DFT (r2SCAN) run on InAl2P2Sb (space group Cm, No. 8), +2.4% uniaxial strain along [100] finished: wavenumber of the lowest-lying optical phonon at the Brillouin zone centre (negative if imaginary) = 73.46 1/cm, average κ_L at 300 K = 21.81 W/mK, average lattice thermal conductivity of the isotopically pure crystal at 300 K = 21.98 W/mK
DFT (r2SCAN) run on MoNb2TaC4 (space group Pmmm, No. 47) finished: enthalpy of formation = -0.51 eV/atom
DFT (LDA) run on Au2PdZn (space group P4/mmm) finished: wavenumber of the lowest-lying optical phonon at the Brillouin zone centre (negative if imaginary) = 89.52 1/cm
hybrid DFT (HSE06) run on Sn3Si3GeC3 (space group Cm) finished: density of states within about 0.4 eV of the Fermi energy = 0.125 states/eV per atom
PET-MAD-S 1.6 (machine-learned potential) run on Be2TeSe (space group Cmmm, No. 65) finished: bulk elastic modulus = 59 GPa
DFT-PBEsol run on Ti2CN4 (space group P-3m1) (remark: without LO-TO splitting) finished: maximum zone-center phonon frequency (no LO-TO splitting) = 2109 1/cm
rev-vdW-DF2 run on Pb4S7O (space group P1, No. 1) finished: density of states within about 0.4 eV of the Fermi energy = 0.399 states/eV per atom
DFT (LDA) run on P (space group R-3m, No. 166), at 4 GPa finished: volume per atom = 17.6 Å³/atom [observed: P (Cmce) at ambient pressure: volume 19.03 Å³/atom (293 K, diffraction)]
LDA+U run on GaNbO4 (space group I-4) (remark: doubtful) finished: hole conductivity effective mass (directional harmonic mean) = 3.191 m_0
PBEsol+SOC run on Mg3MnFe2Pt6 (space group Cmmm, No. 65) (remark: not the ground state) finished: density of states within about 0.4 eV of the Fermi energy = 0.612 states/eV per atom, maximum atom-resolved spin moment = 3.656 Bohr magnetons, highest atom-resolved orbital moment m_L in absolute value = 0.048 Bohr magnetons
hybrid DFT (HSE06) run on Sn4Se3S (space group Cm, No. 8) finished: calculated energy band gap = 1.10 eV [observed: Sn4Se3S (alloy, Pnma): band gap 0.99 eV (77 K)]
rVV10 run on HgCl2 (space group P3m1, No. 156) finished: enthalpy of formation = -0.73 eV/atom [observed: HgCl2 (Pnma): formation enthalpy -53.4 kcal/mol, or -0.772 eV/atom (291 K)]